Computed values

crystal & symmetry & system & functional & remark & result & experiment \\
\hline
B3 BeS & - & - & r2SCAN+rVV10 & - & atomisation energy per atom 4.72 eV/atom & cohesive energy 824 kJ/mol (heats of formation) \\
Cr2 Ni1 O4 & Fd-3m & - & r2SCAN0 & - & Ni spin moment 1.72 Bohr magnetons; Cr spin moment 2.46 Bohr magnetons & Cr2 Ni1 O4 (Fddd): ordered moment 1.83 μB (for Ni, 2 K, neutron powder diffraction), ordered moment 1.49 μB (for Cr, 2 K, neutron powder diffraction) \\
Ta4AlC3 MAX phase & - & - & optB88-vdW & the same as without the splitting, since it is a metal in optB88-vdW & maximum phonon frequency at Γ with the non-analytical term correction 668 1/cm & - \\
Mn1 Sn2 & I4/mcm & - & HSEsol & - & ΔHf -0.01 eV/atom & formation enthalpy -27.4 kJ/mol (tetragonal, 298 K) \\
O1 S1 Th1 & P4/nmm & - & r2SCAN0 & - & unit cell dimension a 3.963 Å; c-axis length 6.753 Å & a = 3.963, c = 6.747 Å (tetragonal) \\
cubic EuTiO3 & - & - & optB88-vdW & - & unit cell dimension a 3.913 Å & a = 3.908 Å (295 K, laboratory powder XRD) \\
Sr(OH)2 & Pnma & - & PBE+D3 & - & average volume per atom 11.6 Å^3/atom & - \\
orpiment (As2S3) & - & based on the r²SCAN-rVV10 crystal structure & HLE17 & - & calculated band gap 2.32 eV & band gap 2.5 eV (monoclinic) \\
α-USi2 & - & - & vdW-DF-cx & - & unit cell dimension a 3.876 Å; c-axis length 14.118 Å & a = 3.98 Å (X-ray diffraction) \\
Li1 Ni1 O4 P1 & Pnma & - & r2SCAN+D4 & the highest polar mode's & zone-centre transverse optical phonon frequency 1138 1/cm & - \\
delta-AlO(OH) & Pmn2_1 & - & vdW-DF3-opt2 & - & ΔHf -2.45 eV/atom & Al2O3(H2O) (boehmite, Cmcm): formation enthalpy -1975.4 kJ/mol (298 K) \\
M-type hexaferrite BaFe12O19 & - & - & r2SCAN+U & - & ΔHf -1.81 eV/atom & - \\
Ba4 Ga4 Se12 Sn1 & P-42_1c & - & vdW-DF3-opt2 & - & average volume per atom 28.8 Å^3/atom & volume 28.69 Å³/atom (153 K, diffraction) \\
Mo4 O15 Y2 & P2_1/c & - & r2SCAN0 & - & ΔHf -2.55 eV/atom & - \\
NiSO4·H2O & C2/c & - & PBE+U & - & incompressibility 59 GPa & bulk modulus 63.4 GPa (single crystal, single-crystal XRD in a diamond-anvil cell to 2.3 GPa) \\
Ag6 Mo10 O33 & P-1 & - & PBE & it relaxed far from the starting structure & high-frequency dielectric constant 4.94 & - \\
lillianite Pb3Bi2S6 & - & - & r2SCAN0 & it relaxed far from the starting structure & ΔHf -0.52 eV/atom & - \\
Ba1 O4 S1 & Pnma & - & PBE0 & - & ΔHf -2.36 eV/atom & formation enthalpy -2.5296 eV/atom (298 K) \\
Pd1 Se1 & P4_2/mbc & - & vdW-DF-cx & - & unit cell dimension a 11.630 Å; c-axis length 7.020 Å & a = 11.565, c = 6.998 Å \\
O7 Ti4 & P-1 & - & SCAN & - & ΔHf -3.31 eV/atom & formation enthalpy -3404.5 kJ/mol, or -3.2078 eV/atom (single crystal, 298.15 K, 3rd law equilibria) \\
CaC2-type LuC2 & - & - & RPBE & - & unit cell dimension a 3.613 Å; c-axis length 6.080 Å & a = 3.563, c = 5.964 Å (CaC2 type, 297 K, neutron diffraction) \\
wolframite-type MnMoO4 & P2/c & - & revPBE & - & high-frequency dielectric constant 9.67 & - \\
Ba1 Mn1 O3 & P6_3mc & - & r²SCAN & without LO-TO splitting & top zone-centre optical mode 676 1/cm & highest zone-centre phonon 660 cm⁻¹ (single crystal, 295 K, Raman) \\
rock salt EuS & - & - & BLYP & - & average volume per atom 26.9 Å^3/atom & volume 26.58 Å³/atom (diffraction) \\